We ran DFT-LDA on Ti$_3$Te$_4$ [#12] (at a pressure of 4.5 GPa) and found that its electronic density of states near the Fermi level (within about 0.2 eV) is 0.822 states/eV per atom.
We ran EAM (force field) on Co$_2$Pt$_3$Ni$_3$ [#6] (remark: without LO-TO splitting) and found that its ω$_{max}$(Γ) is 263 cm^-1.
When C$_4$H$_6$Se$_2$ [#43] is calculated with HSE06+D3(BJ), the electron effective mass m* is 1.02 m₀.
When SrMnSn [#129] (at a pressure of 1.5 GPa) is calculated with r2SCAN meta-GGA, the volumetric change is -3.281 %.
When W$_5$Co [#65] (-2.25% uniaxial strain parallel to [100]) is calculated with HSE06 hybrid DFT, the electronic density of states near the Fermi level (within about 0.2 eV) is 0.369 states/eV per atom, the DOS spin polarization near E$_F$ is 15.38 % and the largest local magnetic moment (spin contribution) is 2.067 μB.
We ran r2SCAN meta-GGA on Ta$_3$W$_3$Ti$_2$ [#71] (at a pressure of 8 GPa) and found that its cell volume per atom is 16.2 A^3/atom.
When In$_2$B$_4$PSb$_5$ [#156] is calculated with HLE17, the calculated bandgap is 0.00 eV.
When ordered Mo$_{0.5}$W$_{0.5}$Pt$_2$ [#12] is calculated with PET-MAD-S 1.6 (machine-learned potential), the G$_{VRH}$ is 136.2 GPa, the VRH Young's modulus is 347.6 GPa, the Poisson's ratio from the Hill-averaged bulk and shear moduli is 0.276, the longitudinal sound speed in the polycrystalline material is 4.773 km s⁻¹, the polycrystalline shear wave velocity is 2.653 km s⁻¹ and the Debye temperature from elastic constants is 355.4 K.
When Ag$_8$Ge [#139] is calculated with GFN1-xTB (tight binding), the cell volume per atom is 18.6 A^3/atom.
We ran r2SCAN meta-GGA on Na$_3$LaCl$_6$ [#146] and found that its cell volume per atom is 27.4 A^3/atom.
We ran DFT (PBEsol) on Co$_2$Cu$_2$Ni [#2] (ordering with P$\bar{1}$ symmetry, 61% of pairs unlike) and found that its bulk elastic modulus is 205 GPa.
When K2CuAuI6 [I4/mmm] is calculated with TASK, the electron effective mass m* is 0.40 m₀.
We ran r2SCAN meta-GGA on CuAl$_5$ [#164] and found that its bulk elastic modulus is 101 GPa.
We ran DFT (PBEsol) on Ta$_2$VFe$_3$ [#194] and found that its cell volume per atom is 13.0 A^3/atom.
We ran rSCAN on BaSrZr$_2$O$_6$ [#44] (+1% uniaxial strain parallel to [100]) and found that its electron effective mass m* is 0.69 m₀.
When Ba$_2$CaRuSe$_6$ [#87] is calculated with r2SCAN meta-GGA, the cell volume per atom is 27.7 A^3/atom.
When CrGa3 [I4/mmm] is calculated with DFT (PBEsol) (remark: not the ground state), the polycrystalline shear wave velocity is 2.727 km s⁻¹ and the Debye temperature from elastic constants is 373.1 K.
We ran LAK on delta-TaN [Fm-3m] (at 7.5 GPa) and found that its electronic density of states near the Fermi level (within about 0.2 eV) is 0.398 states/eV per atom and its avg. Fermi velocity v$_F$ is 10.21 10⁵ m/s.
We ran DFT (PBEsol) on ZrCdMg$_2$ [#123] and found that its lowest optical-branch frequency at the BZ center (negative for an imaginary mode) is 118.1 cm^-1.
We ran rev-vdW-DF2 on arsenic monoselenide (AsSe) [#15] (at a pressure of 3 GPa) and found that its harmonic mean of the directional hole effective masses is 0.585 m₀.
We ran optB88-vdW on MoPt$_2$ [#71] (biaxial ε$_∥$ = -2%, (010) plane) and found that its calculated bandgap is 0.00 eV.
We ran r²SCAN-L on Ca$_3$CoO [#221] and found that its electronic density of states near the Fermi level (within about 0.2 eV) is 0.509 states/eV per atom, its DOS spin polarization near E$_F$ is -1.48 % and its largest local magnetic moment (spin contribution) is 1.706 μB.
When TeAsBr [#12] is calculated with SCAN+rVV10, the cell volume per atom is 28.5 A^3/atom.
When VWSi$_2$C$_4$ [#156] is calculated with DFT (PBEsol), the cell volume per atom is 11.0 A^3/atom.
We ran optPBE-vdW on MgSn$_5$Se$_6$ [#12] (remark: doubtful: the gap is so narrow that the bands may be inverted) and found that its electron effective mass m* is 0.18 m₀.
When USSe [#62] (+1.5% uniaxial strain parallel to [100]) is calculated with MVS (remark: doubtful: the cells may be in different spin or electronic states, so their differences needn't come from the stated change), the net magnetic moment μ is 0.67 μB per atom. Measurements on unstrained USSe (Pnma) find a saturation moment per atom of 0.3633 μB (2 K, SQUID magnetometry).
When Ni2CuIn [P4/mmm] is calculated with HSE06 hybrid DFT, the electronic density of states near the Fermi level (within about 0.2 eV) is 0.224 states/eV per atom.
When InAlPSb [#115] is calculated with DFT-LDA (remark: doubtful: it includes the strain energy of another functional's geometry), the ΔH$_f$ is -0.18 eV per atom.
We ran r²SCAN+rVV10 on SrPbCl$_6$ [#166] (in the SrPtCl$_6$ lattice) and found that its electron effective mass m* is 0.20 m₀.
When lead zirconate titanate 50/50 (Pb$_2$ZrTiO$_6$) [#123] is calculated with DD-r²SCANH, the calculated lowest direct band-gap energy E$_{dir}$ is 2.979 eV and the median ħω of optical transitions is 7.210 eV.
We ran TPSSh on Rb2MgMnF6 [Fm-3m] (spins ferromagnetic) and found that its calculated bandgap is 4.90 eV.
We ran DFT-LDA on Cs6OSe2 [P-3m1] (remark: doubtful: it includes the strain energy of another functional's geometry) and found that its ΔH$_f$ is -1.16 eV per atom.